DFT-r2SCAN predicts that PdCoSi$_{4}$ (P4/mmm) (biaxially strained by +2.25% in the (001) plane) (remark: without LO-TO splitting) has a highest zone-center phonon of 404 cm⁻¹.
DFT-PBE predicts that CuBiF$_{4}$ (R$\bar{3}$m) has a formation energy of -1.79 eV per atom.
DFT-PBEsol predicts that chalcopyrite copper gallium ditelluride (I$\bar{4}$2d) has a melting point of 857.2 K. As measured, it has a melting point of 870 °C, or 1143 K (chalcopyrite).
DFT (LDA) predicts that ZrMoN2 (P-3m1) has a formation energy of -1.30 eV per atom.
DFT-r2SCAN predicts that RbCrTi3O8 (Cm) has a magnetic moment of 0.23 μB per atom.
SevenNet-0 (machine-learned potential) gives TaReS2Te2 (Imm2) (+1.5% biaxial strain in the (010) plane) (remark: doubtful: it relaxed to a cell whose proportions differ from the given one's by over 8%) a volume of 23.8 Å³ per atom.
MS2 gives CaTiO$_{3}$ (calcium titanium trioxide) (Pm$\bar{3}$m) (keeping the CaZrO$_{3}$ lattice) an electron effective mass of 0.69 electron masses.
MACE-MPA-0 (machine-learned potential) predicts that CoFeB (Ima2) has a volume of 8.8 Å³ per atom.
DFT-PBEsol gives ScTaC2 (R-3m) a volume of 11.5 Å³ per atom.
DFT-r2SCAN predicts that Sn$_{3}$PbGe$_{4}$Si$_{4}$ (Cm) has a volume of 25.9 Å³ per atom.
DFT-PBE gives rocksalt titanium(III) nitride (Fm$\bar{3}$m) a density of states within about 0.2 eV of the Fermi level of 0.422 states/eV per atom, a mean Fermi velocity of 7.051 10⁵ m/s, a shear modulus (Hill average) of 188.6 GPa, a Young's modulus (Hill average) of 461.8 GPa, an elastic constant C11 of 578.3 GPa and an elastic constant C12 of 129.8 GPa. Measurements on it find a shear modulus of 173 GPa (Brillouin scattering), a Young's modulus of 440 GPa, a C11 of 625 GPa (cubic) and a C12 of 165 GPa (cubic).
SevenNet-l3i5 (machine-learned potential) predicts that CrMnSTe (P3m1) has a shear modulus (Hill average) of 29.78 GPa, a Young's modulus (Hill average) of 77.26 GPa, an elastic constant C11 of 90.90 GPa, an elastic constant C12 of 47.51 GPa, an elastic constant C13 of 35.58 GPa and an elastic constant C33 of 163.4 GPa.
DFT-PBEsol gives Li$_{2}$Ga (Cmcm) a volume of 15.3 Å³ per atom. In the lab, Li2Ga (Cmcm) shows a volume of 15.83 Å³/atom (diffraction).
rev-vdW-DF2 predicts that ThCr2Si2-type LaNi$_{2}$As$_{2}$ has a formation energy of -0.85 eV per atom.
PBEsol+D3 gives ordered InSe$_{0.5}$S$_{0.5}$ (P$\bar{6}$m2) a hole mass (harmonic mean over directions) of 0.132 m_e.
DFT-PBE gives NbSi4C5 (I-4m2) (-0.5% uniaxial strain along [001]) a mean transverse strain of 0.153 %.
PET-OMat-S (machine-learned potential) gives a 2D sheet of ScAlO$_{3}$ (scandium orthoaluminate) a lowest optical phonon at the zone centre (negative if imaginary) of 64.08 cm⁻¹.
PBE+U predicts that Mn₂FeMoO₆ (manganese iron molybdenum oxide) (P1, no. 1) has a lattice constant a of 5.280 Å, a lattice constant b of 5.310 Å and a lattice constant c of 5.582 Å.
DFT-PBE predicts that PdAuCu$_{2}$Sn$_{2}$ (Fmm2) has a volume of 17.9 Å³ per atom.
MACE-MPA-0 (machine-learned potential) gives Ba2ZrTiO6 (P4mm) a volume of 14.3 Å³ per atom.
SCAN predicts that CdZnSi (P-6m2) has a density of states within about 0.2 eV of the Fermi level of 0.367 states/eV per atom.
DFT-PBEsol gives CaZn$_{2}$Sb$_{2}$ (P$\bar{3}$m1) a density of states within about 0.2 eV of the Fermi level of 0.049 states/eV per atom.
B3LYP predicts that rocksalt calcium monosulfide (Fm$\bar{3}$m) (-1% uniaxial deformation along [001]) has a calculated band gap of 3.92 eV. As measured, unstrained CaS (Fm-3m) has a band gap of 4.41 eV.
DFT-PBE predicts that Hf$_{2}$TiN$_{3}$ (P2/m) has a density of states within about 0.4 eV of the Fermi level of 0.367 states/eV per atom.
optB86b-vdW predicts that YBi (yttrium monobismuthide) (Fm$\bar{3}$m) (keeping the YSb lattice) has an elastic constant C44 of 19.30 GPa, a Poisson's ratio (Hill average) of 0.287, a longitudinal speed of sound in a polycrystal of 3.785 km/s, a transverse speed of sound in a polycrystal of 2.068 km/s and an elastic Debye temperature of 222.9 K.
DFT (LDA) predicts that ordered AlP$_{0.625}$As$_{0.375}$ (Pm) has a hole mass (harmonic mean over directions) of 0.360 m_e.
DFT-PBEsol gives ZrVP (Pnma) (biaxially strained by -0.5% in the (100) plane) a calculated band gap of 0.00 eV.
Stillinger-Weber (force field) gives Hg$_{3}$S$_{2}$Se (P3m1) a lowest optical phonon at the zone centre (negative if imaginary) of 42.11 cm⁻¹.
DFT-PBEsol predicts that L12 LuAl$_{3}$ (keeping the LuGa$_{3}$ lattice) has a bulk modulus of 88 GPa.
MACE-MPA-0 (machine-learned potential) predicts that YNi$_{2}$B$_{2}$C (yttrium nickel borocarbide) (I4/mmm) (-2% uniaxial deformation along [001]) has an energy relative to the unstrained cell of 2.859 meV/atom and a uniaxial stress, positive in tension of -4.199 GPa.
DFT-PBEsol gives Na2ZnGeO4 (P-3m1) a density of states within about 0.2 eV of the Fermi level of 0.639 states/eV per atom.
PBE+D3(BJ) predicts that Cd$_{4}$S$_{2}$SeTe (Cm) has a calculated band gap of 0.48 eV.